DFT results

Crystal; Symmetry; System; Functional; Remark; Highest phonon wavenumber at q = 0 (without LO–TO splitting) [cm^-1]; expt.
SnHgS2; No. 166; -; PET-OMat-S (machine-learned potential); without LO-TO splitting; 191; -
Zr2AgZn6; P6/mmm; -; PET-OMAD-S (machine-learned potential); without LO-TO splitting; 234; -
calcite-type MgCO3; -; -1.5% uniaxial strain along [1-100]; PBEsol; without LO-TO splitting; 1456; unstrained MgCO3 (R-3c): highest zone-centre phonon = 1446 cm⁻¹ (single crystal, Raman)
CdZnS2; R3m; -; r²SCAN; without LO-TO splitting; 338; -
MgScTi; P3m1; -; PBEsol; without LO-TO splitting; 251; -
Pt3LuB; No. 99; -; PBEsol; without LO-TO splitting; 647; -
SnPb3S4; No. 12; -1.5% biaxial strain in the (001) plane; SevenNet-l3i5 (machine-learned potential); without LO-TO splitting; 237; -
Al4RhNbTi2; No. 47; -; SevenNet-0 (machine-learned potential); without LO-TO splitting; 295; -
CrB-type ScSi; Cmcm; -3% uniaxial strain along [010], other dimensions held; HSE06; without LO-TO splitting; 422; -
Cu4FeS4; No. 121; +1% uniaxial strain along [001]; MACE-MPA-0 (machine-learned potential); without LO-TO splitting; 333; -
NiAs-type BaO; P63/mmc; -2.4% uniaxial strain along [1-100]; PBEsol+D3(BJ)+SOC; without LO-TO splitting; 446; unstrained BaO (Fm-3m): highest zone-centre phonon = 146 cm⁻¹ (infrared TO mode)
Al4ScP5; No. 82; on the lattice of ScAl4As5; HSE06; without LO-TO splitting; 370; -
zinc-blende HgSe; -; -0.5% uniaxial strain along [111]; PBEsol+D3(BJ); without LO-TO splitting; 137; unstrained HgSe (F-43m): highest zone-centre phonon = 133 cm⁻¹ (90 K, Raman scattering)
CuNb; No. 194; -; HSE06; without LO-TO splitting; 352; -
InGeCrF6; P3; on the lattice of InSnCrF6; rVV10; without LO-TO splitting; 533; -
Al2PdNiTa2; No. 12; -; HSE06; without LO-TO splitting; 506; -
TaO2; No. 164; -; HSE06+D3(BJ); without LO-TO splitting; 636; -
MoYN3; No. 40; -; PBEsol; without LO-TO splitting; 915; -
Zn2Mg2Sr; No. 12; -; HSE06; without LO-TO splitting; 237; -
ZnGeP2; P-4m2; +2% biaxial strain in the (001) plane; PBEsol; without LO-TO splitting; 364; unstrained ZnGeP2 (I-42d): highest zone-centre phonon = 399 cm⁻¹ (optical phonon spectroscopy)
Y2Si; No. 140; -; PBEsol; without LO-TO splitting; 258; -
Hf2S; P63/mmc; +0.75% biaxial strain in the (0001) plane; MACE-MPA-0 (machine-learned potential); without LO-TO splitting; 277; -
MoYRa2O6; No. 225; -; HSE06; without LO-TO splitting; 765; -
LiNO3; No. 167; -; PBEsol+U; without LO-TO splitting; 1385; highest zone-centre phonon = 1385 cm⁻¹ (single crystal, polarized Raman spectroscopy)
LaPdP; P63/mmc; -; r²SCAN; without LO-TO splitting; 268; -
Ge5SSe3Te; No. 160; +1% biaxial strain in the (0001) plane; r²SCAN; without LO-TO splitting; 247; -
Cu3Ti-type SnCu3; -; +1.6% biaxial strain in the (001) plane, other dimensions held; r²SCAN; without LO-TO splitting; 200; -
Si2CN4; No. 41; +2.25% shear strain between [001] and [100]; r²SCAN+D3(BJ)-ATM; without LO-TO splitting; 2339; -
NiSn2; Fm-3m; -; LDA; without LO-TO splitting; 170; -
SrNiCuZn; R3m; -; PBEsol; without LO-TO splitting; 249; -
AlB2-type TaB2; No. 191; -; rev-vdW-DF2; without LO-TO splitting; 792; -
Zn2HgCd3Te6; No. 8; +3% biaxial strain in the (100) plane, other dimensions held; PET-MAD-S 1.6 (machine-learned potential); without LO-TO splitting; 162; -